compound; symmetry; case; measured; method; remark; result
stannic sulfide (SnS2); Fdd2, no. 43; -; SnS2 (P-3m1): density = 4.5 g/cm³ (288 to 298 K); GGA-PBEsol; -; "length of lattice vector a 8.106 Å; unit-cell parameter b 8.109 Å; c 10.04 Å; mass density 3.678 g/cm3; average nearest-neighbour interatomic distance 2.411 Å; mean S–neighbor distance (2 nearest neighbors) 2.411 Å"
Li2TaNbO6; R-3; (11-20) surface, 5.2 Å film; -; GGA-PBE; doubtful: the cells may differ in a second way, such as a distortion that only some of them made, so their differences needn't come from the stated change; VBM depth below vacuum 6.6 eV
MgPb; Pmma; (001) surface, 16.0 Å film; -; GGA-PBEsol; -; work function 3.9 eV
W3MoSi8; Immm; neutral Si vacancy (site 3 of 3), 36-atom cell; -; TPSS; -; electronic density of states near the Fermi level (within about 0.4 eV) 0.297 states/eV per atom
SnSi2; Imm2; -; -; GGA-PBEsol; doubtful: it includes the strain energy of another functional's geometry; ΔE_f 0.1 eV per atom
elemental silicon-I; -; -; a = 5.43 Å (face-centred cubic), density = 2.33 g/cm³ (diamond type); r²SCAN; -; "length of lattice vector a 5.440 Å; mass density 2.318 g/cm3; average nearest-neighbour interatomic distance 2.355 Å; mean Si–neighbor distance (4 nearest neighbors) 2.355 Å"
ordered SnS0.5Se1.5; P2/m, no. 10; Sb at the Sn position (Sb_{Sn}) (site 3 of 4), 12.5% Sb substitution; -; HSE; doubtful; "total magnetization of the cell 0.500 Bohr magnetons; largest atomic spin magnetic moment 0.075 Bohr magnetons"
Ge3C2; Cm, no. 8; -; -; GFN1-xTB (tight binding); -; volume per atom 15 Å^3/atom
TaNbAs2O10; Pm, no. 6; neutral vacancy on the O sublattice (V_{O}) (site 1 of 10), calculated in a cell of 28 atoms; -; revPBE; -; "calculated width of the largest electronic gap close to E_F 2.123 eV; calculated HOMO-LUMO gap 2.123 eV"
TiWGe (10-10); P-62m, no. 189; thickness t = 6.1 Å; -; r²SCAN; -; electronic density of states near the Fermi level (within about 0.2 eV) 0.824 states/eV per atom
Ca2Al7GaO14; P1, no. 1; -; -; MACE-MPA-0+D3(BJ) (machine-learned potential); -; compression modulus 111 GPa
Ti3CN2; I4/mmm; (001) surface, 6.4 Å film; -; DFT-LDA; -; electronic density of states near the Fermi level (within about 0.2 eV) 0.329 states/eV per atom
hexagonal yttrium sesquioxide (11-20); P-3m1, no. 164; thickness t = 5.5 Å; Y2O3 (Ia-3): electron affinity = 1.84 eV; GGA-PBE; -; EA 1.7 eV
Ba3In2O5F2; I4/mmm, no. 139; Ti at the In position (Ti_{In}), 1-in-4 replacement; -; B3LYP; doubtful; "total magnetization of the cell 0.500 Bohr magnetons; largest atomic spin magnetic moment 0.104 Bohr magnetons"
β-diplatinum silicide (10-10); -; thickness t = 16.9 Å; -; PET-OMAD-S (machine-learned potential); -; surface energy 1.8 J/m²
Ga2AlN3; P3m1, no. 156; -; Ga2AlN3 (alloy, P63mc): band gap = 4.09 eV (film, photoluminescence peak); HSE06@PBE; -; "calculated width of the largest electronic gap close to E_F 3.438 eV; calculated HOMO-LUMO gap 3.438 eV"
ordered Ge2.5Si0.5N4; Pm, no. 6; In at the Ge position (In_{Ge}) (site 3 of 5), 20% In substitution; -; BLYP+D3; doubtful: the moment doesn't fit the electron count, so bands are partly filled on this k-mesh; "total magnetization of the cell 0.852 Bohr magnetons; largest atomic spin magnetic moment 0.264 Bohr magnetons"
MoReS3Se; Pm; sheet, 3 layers; -; rVV10; -; cleavage energy 0.5 J/m²
InGa2Al3P6; P1, no. 1; -; -; GGA-PBEsol; -; electron effective mass m* 0.34 m_0
NiW; P4/mmm, no. 123; -; -; GGA-PBEsol; -; volume per atom 13 Å^3/atom
HfTaNbC3; Imm2, no. 44; -; -; optB88-vdW; -; electronic density of states near the Fermi level (within about 0.4 eV) 0.290 states/eV per atom
zinc-blende cadmium monoxide (110); -; thickness t = 14.6 Å; -; PBE+D3(BJ); -; EA 5.3 eV
LiAuI4; P21/c, no. 14; sheet, layer count 2; -; PBE+D3(BJ); -; "average nearest-neighbour interatomic distance 2.712 Å; vertical height h between the lowest and highest atoms 10.06 Å; average layer spacing d_avg 6.383 Å"
YZnPO (11-20); R-3m, no. 166; thickness t = 3.8 Å; -; GGA-PBE; -; EA 2.6 eV
alpha-lithium aluminium oxide; R-3m, no. 166; -; a = 2.801, c = 14.214 Å (α, NaHF2 type); DFT-LDA; -; "length of lattice vector a 2.779 Å; c 13.97 Å"
TiCoNi2Al2; P3m1; (11-20) surface, 6.2 Å film; -; GGA-PBE; -; work function 4.6 eV
NiIBr; R3m, no. 160; sheet, 1L; -; DFT-LDA; -; magnetization M 0.7 μB/atom
TlBiF4; P21, no. 4; neutral vacancy on the F sublattice (V_{F}) (site 2 of 4), calculated in a cell of 24 atoms; -; GGA-PBE; doubtful; largest atomic spin magnetic moment 0.413 Bohr magnetons
ordered CdSe0.5Te0.5 (11-20); R3m, no. 160; thickness t = 6.7 Å; -; HSE06@PBE; -; EA 3.7 eV
TiSnS2Se2; Pm, no. 6; -; -; PBE+D3(BJ); -; "length of lattice vector a 5.855 Å; unit-cell parameter b 3.543 Å; c 6.439 Å; mass density 4.831 g/cm3; average nearest-neighbour interatomic distance 2.508 Å; β (conventional cell) 90.30 degrees"
ordered In0.5Ga0.5S; P63mc, no. 186; neutral Ga-on-In antisite (Ga_{In}), 32-atom supercell at +1.5% equibiaxial strain parallel to (0001), pure elements as reservoirs; -; MACE-MPA-0+D3(BJ) (machine-learned potential); -; E_f -0.3 eV
KLaHf2O6; I-42m, no. 121; neutral La-on-Hf antisite (La_{Hf}), calculated in a cell of 40 atoms; -; GGA-PBEsol; doubtful: the moment doesn't fit the electron count, so bands are partly filled on this k-mesh; "calculated width of the largest electronic gap close to E_F 3.953 eV; calculated HOMO-LUMO gap 0.000 eV"